ordered Sn₀.₅Ge₀.₅Te (Pm) / r²SCAN+rVV10 / volume: 30.1 Å³/atom
ordered Hf₀.₅Zr₁.₅C (Amm2) / r2SCAN / density: 7.76 g/cm³ / energy above competing phases: 75 meV/atom / cohesive energy: 7.12 eV/atom / states at Fermi level: 0.61 per eV per atom
Mn₆GaGe (I4̄m2) / PBEsol (remark: the magnetic order is undecided) / magnetic moment: 0.00 μB/atom
KNiO₂ (C2/m) / r²SCANh / calculated band gap: 2.44 eV
MgAl₂SiC₃ (Pnma) / r2SCAN / shear modulus: 114 GPa / Young's modulus: 276 GPa
marcasite-type FeSe2 (Pnnm) / PBEsol / bulk modulus: 139 GPa [experimental value: bulk modulus = 114.1 GPa (marcasite-type orthorhombic, single crystal, 300 K, single-crystal X-ray microdiffraction in diamond anvil cell)]
BaZnGe3 (Pnma) / r2SCAN / formation energy: -0.39 eV/atom
dibromine trioxide (Br₂O₃) (P1̄) / HSE06 / calculated least direct gap: 2.58 eV
CuO (I41/acd) / r²SCAN+U+rVV10 / calculated band gap: 1.63 eV
ScSb₂ (P4/nmm) / r²SCAN+rVV10 / magnetic moment: 0.00 μB/atom
Fe₆Be₇ (R3̄m) / r2SCAN / largest atomic moment: 2.78 μB / magnetisation: 1.36 T / size of the spin polarisation at Fermi level: 13 % / lead of parallel spins over the best other order: 105 meV per magnetic atom
Sc₂ZrO (Cmmm), (110)-oriented surface / r2SCAN / surface energy: 1.60 J/m2
Fe₅B₁₂N₁₂S₅ (C2/m), double counting: fixed, bands: r2scan, kelvin: 600 / r²SCAN+DMFT at 600 K with a fixed double counting, paramagnetic / paramagnet's gap by DMFT: 0.0 eV / paramagnet's largest lasting local moment along one axis by DMFT: 0.55 μB / largest instantaneous local moment along one axis by DMFT: 1.95 μB
ferric titanate (Fe₂TiO₅) (C2) / r²SCAN+U / density: 4.73 g/cm³ / energy above competing phases: 31 meV/atom [experimental value: Fe2TiO5 (pseudobrookite, Cmcm): density = 4.406 g/cm³ (X-ray)]
SrMoFe (P4/nmm) / r2SCAN (remark: the magnetic order is undecided) / largest atomic moment: 2.96 μB / magnetisation: 0.40 T / size of the spin polarisation at Fermi level: 26 % / lead of parallel spins over the best other order: 3 meV per magnetic atom
CsFeSe2 (Immm) / r2SCAN / magnetic moment: 0.00 μB/atom